First-principles data

Ba2NiC2Te [P2/c] by r²SCAN+rVV10 → formation energy from the elements -0.76 eV atom⁻¹
Mn7O6F2 [Imm2] by r²SCAN+U → formation energy from the elements -2.08 eV atom⁻¹
aluminum phosphide (AlP) [Pbca] by r²SCANh → formation energy from the elements -0.69 eV atom⁻¹; vs experimental value: AlP (cubic, F-43m): formation enthalpy = -164.4 kJ/mol (298 K)
lithium barium yttrium phosphide (LiBaYP2) [I-4m2] by HSEsol → formation energy from the elements -1.21 eV atom⁻¹
thallium hafnium fluoride (TlHfF5) [Cmcm] by DFT (r2SCAN) → formation energy from the elements -3.40 eV atom⁻¹
CsCoCl4 [P21/c] by r²SCAN+U → formation energy from the elements -1.24 eV atom⁻¹
Li2FeTeO6 [Pc] by DFT (r2SCAN) → formation energy from the elements -1.59 eV atom⁻¹
Ba2LuO3Br [P4/nmm] by DFT (r2SCAN) → formation energy from the elements -3.19 eV atom⁻¹
V2OF5 [P1] by r²SCAN+rVV10 → formation energy from the elements -3.18 eV atom⁻¹
intermetallic HfNiSn [P-62c] by DFT (PBE) → formation energy from the elements -0.44 eV atom⁻¹
La3Zn [Pm-3m] by DFT (r2SCAN) → formation energy from the elements -0.08 eV atom⁻¹
titanium carbide (TiC) [P6_3/mmc], spin-paired calculation by DFT (r2SCAN) → formation energy from the elements -0.83 eV atom⁻¹; vs experimental value: TiC (Fm-3m): formation enthalpy = -0.956 eV/atom (298 K)
indium tungsten oxide (In6WO12) [R-3] by DFT (r2SCAN) → formation energy from the elements -1.94 eV atom⁻¹
Cs2TaOF5 [I4mm] by r²SCAN+rVV10 → formation energy from the elements -3.35 eV atom⁻¹
monoclinic EuI2 by r²SCAN+rVV10 → formation energy from the elements -1.85 eV atom⁻¹; vs experimental value: formation enthalpy = -574.6 kJ/mol (298 K, Knudsen effusion)
Ni2BH [I4/mcm] by DFT (r2SCAN) → formation energy from the elements -0.10 eV atom⁻¹